Compound, Symmetry, Case, Method, Remark, Highest zone-center phonon frequency [cm⁻¹], expt.
MoSe2 (molybdenum(IV) selenide), P42/mnm, -, PBEsol, without LO-TO splitting, 285, "MoSe2 (bilayer, P63/mmc): highest zone-centre phonon = 354 cm⁻¹ (few layers, 2 layers, 4 K, near-resonant Raman)"
Zn2PbCs2S4, C2/m, -, MACE-MPA-0+D3(BJ) (machine-learned potential), without LO-TO splitting, 300, -
Sc2GeSb2Te7, P-3m1, "(0001) biaxial strain, ε = -1%", rVV10, without LO-TO splitting, 228, -
CrLiSe2, R3m, -, PBEsol, without LO-TO splitting, 403, -